DFT (r2SCAN) gives a neutral O vacancy in Pb5Hf4ZrO15 (R3m) (O-rich) a formation enthalpy of 5.49 eV.
HSE06+D3 predicts that CaSnTe2 (#123) has a formation enthalpy of -1.11 eV per atom.
DFT (r2SCAN) gives ScPdSn (#190) a ρ_calc of 7.70 g/cc, a decomposition energy (negative if stable) of -37 meV/atom, an atomization energy per atom of 4.68 eV per atom and a density of states at the Fermi energy of 0.33 per eV per atom.
DFT (r2SCAN) gives Sc8C4N (#166) a ρ_calc of 3.40 g/cc, a decomposition energy (negative if stable) of 36 meV/atom, an atomization energy per atom of 6.00 eV per atom and a density of states at the Fermi energy of 0.21 per eV per atom.
hybrid DFT (HSE06) gives LiZnGa3As4 (#111) a computed smallest valence-to-conduction band separation at the same k-point of 1.09 eV and a computed band gap with SOC of 1.00 eV.
r2SCAN+rVV10 gives KPb12MoS14 (R-3) (remark: the magnetic order is undecided) a net magnetic moment μ of 0.11 μ_B/atom.
G₀W₀@r2SCAN gives Ga4AlN5 (#115) (start: r²SCAN) a smallest direct quasiparticle gap from G0W0 on top of r2SCAN of 3.64 eV and an energy difference between the lowest direct and fundamental quasiparticle gaps (G₀W₀, r²SCAN starting point) of 0.00 eV. As measured, Al0.2Ga0.8N (alloy, wurtzite, P63mc) has a band gap of 3.88 eV (film, 295 K, optical transmission).
DFT (r2SCAN) gives Li7Hf14N18 (#147) a ρ_calc of 9.71 g/cc, a decomposition energy (negative if stable) of 111 meV/atom, an atomization energy per atom of 6.37 eV per atom and a density of states at the Fermi energy of 0.16 per eV per atom.
hybrid DFT (HSE06) gives Ge26Te3Se (#6) a computed smallest valence-to-conduction band separation at the same k-point of 0.09 eV.
DFT (r2SCAN) predicts that TlIn2Ga2O6(AsO4) (#148) has a computed smallest valence-to-conduction band separation at the same k-point of 1.57 eV and a computed band gap with SOC of 1.57 eV.
hybrid DFT (HSE06) gives HgCdIn6Ge6Sb2O28 (#166) a computed band gap with SOC of 2.22 eV.
r2SCAN, against HSE06's band edges predicts that an Ar interstitial (Ar_{i}) in CaSc2TeO7 (#63) has an EC − ED of 2.30 eV, an acceptor ionization energy ΔEA from the valence band edge of 3.31 eV and a min(ET − EV, EC − ET) for the deepest defect level of 1.62 eV.
DFT (r2SCAN) predicts that the (11-20) facet of YInO3 (yttrium indate) (#185) has an ionization energy of 5.95 eV.
DFT (r2SCAN) predicts that Mo4O7 (#2) has a mean atomic volume of 10.8 Å^3/atom.
DFT (r2SCAN) gives the (101) surface of Ca4Ga6O12(O2) (Fmm2) a surface energy of 1.11 J m-2.
DFT (r2SCAN) predicts that the (10-1) facet of Sm4RhSn4 (#12) has a surface energy of 0.76 J m-2.
DFT (r2SCAN) predicts that BaSrHf2O6 (Fm-3m) has a mean atomic volume of 14.3 Å^3/atom.
r2SCAN+rVV10 gives RbZr2Au3Ga3 (#187) a ρ_calc of 8.98 g/cc, a decomposition energy (negative if stable) of 28 meV/atom, an atomization energy per atom of 4.21 eV per atom and a density of states at the Fermi energy of 0.54 per eV per atom.
r2SCAN+U gives CoVO4 (P-1) a ρ_calc of 5.28 g/cc.
r2SCAN+rVV10 gives NbMoS (#129) a formation enthalpy of -0.65 eV per atom.
DFT (r2SCAN) gives PbZr2N2 (P4/nmm) a ρ_calc of 8.35 g/cc, a decomposition energy (negative if stable) of 181 meV/atom, an atomization energy per atom of 6.14 eV per atom and a density of states at the Fermi energy of 0.42 per eV per atom.
r2SCAN+rVV10 predicts that the (101) facet of Nb3SeS3 (#11) has a surface energy of 1.08 J m-2.
r2SCAN+rVV10 predicts that Cu6TeS2 (#227) has a net magnetic moment μ of 0.00 μ_B/atom.
DFT-PBEsol predicts that V12ReOs3 (#221) has a formation enthalpy of -0.34 eV per atom.